DFT results

Formula; Symmetry; Case; observed; Method; Remark; Volume [Å³/atom]
MoO₉Re₂; P4/mmm, tetragonal; (001)-plane biaxial strain: +1.2%; -; PET-MAD-S 1.6 (machine-learned potential); -; 13.6
cubic perovskite magnesium metatitanate; -; -; MgTiO3 (R-3): volume = 10.25 Å³/atom (diffraction); PBEsol; -; 11.0
ordered HgS₀.₅Se₀.₂₅Te₀.₂₅; P3m1, trigonal; -; -; PBEsol; doubtful; 28.6
Ti; Im-3m; -; volume = 17.68 Å³/atom (298 K, diffraction); GFN1-xTB (tight binding); -; 17.7